Simulation summary

InSb3F18 (space group P-3c1)
functional: r2SCAN+rVV10
remark: without LO-TO splitting
top optical phonon: 728 cm⁻¹

AgCu2F6 (space group C2/m)
functional: r²SCAN
remark: without LO-TO splitting
top optical phonon: 464 cm⁻¹

V2O4F (space group Cc)
functional: r2SCAN+U
remark: without LO-TO splitting
top optical phonon: 1031 cm⁻¹

AgCu2GeF8 (space group P-1)
functional: r²SCAN
remark: without LO-TO splitting
top optical phonon: 620 cm⁻¹

Ho2Cu(SO4)2(TeO3)2 (space group P-1)
functional: r²SCAN
remark: without LO-TO splitting
top optical phonon: 1188 cm⁻¹

Bi2Se3 (space group P21/m)
functional: r2SCAN+rVV10
remark: without LO-TO splitting
top optical phonon: 178 cm⁻¹
measured: Bi2Se3 (rhombohedral tetradymite, R-3m): highest zone-centre phonon 178.2 cm⁻¹ (single crystal, 10 K, Raman scattering)

BaO2 (space group Cmce)
functional: r²SCAN
remark: has imaginary modes; without LO-TO splitting
top optical phonon: 886 cm⁻¹
measured: BaO2 (I4/mmm): highest zone-centre phonon 843 cm⁻¹ (powder, Raman)

perovskite HoGaO3
functional: r²SCAN
remark: without LO-TO splitting
top optical phonon: 680 cm⁻¹

TiAl3 (space group I4/mmm)
functional: r²SCAN
remark: without LO-TO splitting
top optical phonon: 382 cm⁻¹

BaAgScTe3 (space group P21/m)
functional: r2SCAN+rVV10
remark: without LO-TO splitting
top optical phonon: 225 cm⁻¹

BaZrGeO5 (space group C2/c)
functional: r²SCAN
remark: without LO-TO splitting
top optical phonon: 844 cm⁻¹

Cu(BF4)2 (space group C2/m)
functional: r2SCAN+rVV10
remark: without LO-TO splitting
top optical phonon: 1257 cm⁻¹

Sn3PS4F3 (space group R3)
functional: r²SCAN
remark: without LO-TO splitting
top optical phonon: 539 cm⁻¹

Na2ZnGe2Se6 (space group I4/mcm)
functional: r2SCAN+rVV10
remark: without LO-TO splitting
top optical phonon: 317 cm⁻¹

CsNaPaCl6 (space group P-31c)
functional: r2SCAN+rVV10
remark: has imaginary modes; without LO-TO splitting
top optical phonon: 299 cm⁻¹

Gd8Sn3O8 (space group C2/m)
functional: r²SCAN
remark: has imaginary modes; without LO-TO splitting
top optical phonon: 547 cm⁻¹

TlSbTeSe (space group R3m)
functional: r2SCAN+rVV10
remark: without LO-TO splitting
top optical phonon: 151 cm⁻¹

triclinic CuWO4
functional: PBEsol+U
remark: without LO-TO splitting
top optical phonon: 890 cm⁻¹
measured: highest zone-centre phonon 905.9 cm⁻¹ (single crystal, Raman scattering)

SrPd2F8 (space group C2/m)
functional: r²SCAN
remark: without LO-TO splitting
top optical phonon: 595 cm⁻¹

SrLaMgNbO6 (space group I-4)
functional: r²SCAN
remark: has imaginary modes; without LO-TO splitting
top optical phonon: 783 cm⁻¹

MnSe2O5 (space group Pbcn)
functional: r2SCAN+U
remark: without LO-TO splitting
top optical phonon: 894 cm⁻¹

SrPbGeO4 (space group P212121)
functional: r²SCAN
remark: without LO-TO splitting
top optical phonon: 790 cm⁻¹

alpha-Mg3Sb2
functional: r2SCAN+rVV10
remark: without LO-TO splitting
top optical phonon: 253 cm⁻¹

CuIn3P2Te2 (space group P-4m2)
functional: r2SCAN+rVV10
remark: without LO-TO splitting
top optical phonon: 314 cm⁻¹